Simulation summary

r2SCAN+rVV10 predicts that CoPdSb2 [P-3m1] has a K_0 of 125 GPa. r2SCAN predicts that RhB [I41md] has a density of 9.21 g/cm³, a signed distance to the hull of all other phases (positive above) of 131 meV atom⁻¹, an E_coh of 6.12 eV per atom and a total DOS at the Fermi energy of 0.31 per eV per atom. r2SCAN predicts that ScFeC₂ [P6₃/mmc] has a maximum atomic magnetic moment μ_max of 2.33 μB, a J_s of 0.68 T, an abs((N_↑ − N_↓)/(N_↑ + N_↓)) at E_F of 34 % and a min(E_non-FM) − E_FM of 23 meV per magnetic atom. r2SCAN+U+rVV10 gives Ba₄YZnRuMoO₁₂ [Pmmn] a density of 6.55 g/cm³ and a signed distance to the hull of all other phases (positive above) of 10 meV atom⁻¹. r2SCAN+rVV10 gives BiSi₂Se₆ [P1̄] a calculated minimum direct band gap of 1.60 eV. PBEsol+DMFT at 600 K with a fixed double counting, paramagnetic gives Fe₃Zn [Fm3̄m] (double counting: fixed, bands: pbesol, kelvin: 600) a paramagnetic DMFT band gap of 0.0 eV, a maximum single-axis long-lived local moment of the paramagnetic phase from DMFT of 2.22 μB and a largest instantaneous local magnetic moment along one axis from DMFT of 2.54 μB. r2SCAN gives La₂Ge₂VN₅ [C2/c] a density of 5.49 g/cm³, a signed distance to the hull of all other phases (positive above) of 121 meV atom⁻¹ and an E_coh of 5.39 eV per atom. r2SCAN predicts that Zn₃BN₃ [Pnma] has a calculated minimum direct band gap of 1.63 eV. r2SCAN predicts that Nb₃Ag₅ [P1̄] has a density of 9.65 g/cm³, a signed distance to the hull of all other phases (positive above) of 21 meV atom⁻¹, an E_coh of 4.18 eV per atom and a total DOS at the Fermi energy of 0.65 per eV per atom. r2SCAN predicts that Mg₇B [P3̄m1] has a ΔH_f of -0.03 eV per atom. r2SCAN+U predicts that Fe8V7O24 [R3] has a K_0 of 196 GPa. r2SCAN gives MgIn₂SiN₄ [P2₁] a density of 5.41 g/cm³, a signed distance to the hull of all other phases (positive above) of 74 meV atom⁻¹ and an E_coh of 4.45 eV per atom. r2SCAN predicts that Cs4AsS5 [C2/m] has a net magnetic moment μ of 0.00 μ_B/atom. As measured, Se (P21/c) has a volume of 29.81 Å³/atom (299 K, diffraction). As measured, Se (amorphous) has a formation enthalpy of 5 kJ/mol, or 0.052 eV/atom (relative to trigonal Se). the learned potential PET-MAD, at its own relaxed structure and not DFT's gives elemental selenium [P3̄m1] an equilibrium volume predicted by a machine-learned interatomic potential of 25.47 Å^3/atom, a MLFF-predicted E_form after MLFF relaxation of 0.240 eV per atom and a formation energy with respect to competing phases, with relaxations and energies from the same ML interatomic potential of 244 meV atom⁻¹. r2SCAN+rVV10 gives La2FeRhTe6 [P2/c] a density of 7.05 g/cm³, a signed distance to the hull of all other phases (positive above) of 180 meV atom⁻¹, an E_coh of 4.37 eV per atom and a total DOS at the Fermi energy of 0.31 per eV per atom. r2SCAN gives the (010) surface of Nb10V14InSn7H2 [Cmmm] a γ_surf of 1.90 J/m^2. r2SCAN predicts that CaVO₃ [P2₁/m] (remark: the magnetic order is undecided) has a net magnetic moment μ of 0.20 μ_B/atom. r2SCAN+rVV10 gives Ru2InSb5 [P4/mmm] a ΔH_f of -0.01 eV per atom. r2SCAN+U predicts that Sr₂CoPdO₄ [P4/mmm] has a maximum atomic magnetic moment μ_max of 2.41 μB, a J_s of 0.00 T and a min(E_non-FM) − E_FM of -37 meV per magnetic atom. PBEsol+DMFT at 600 K with a fixed double counting predicts that La₃Co₄Ni₁₁ [Cmmm] has a magnetic-ion contribution to the states at the poorer edge of the DMFT gap (0 if there is no gap or a wide band sets it) of 0.00 %. r2SCAN+U gives Cu₂GeO₄ [C2/m] a V/N of 10.7 Å^3/atom. r2SCAN+rVV10 predicts that Pd2SnBi2 [Pnnm] has a calculated electronic band gap of 0.00 eV. r2SCAN predicts that the (100) surface of KSrNi2Ti8N12 [C2/m] has a γ_surf of 0.36 J/m^2. HSE06 predicts that La₄BeAl₂SiO₁₂ [I4/mmm] has a net magnetic moment μ of 0.00 μ_B/atom.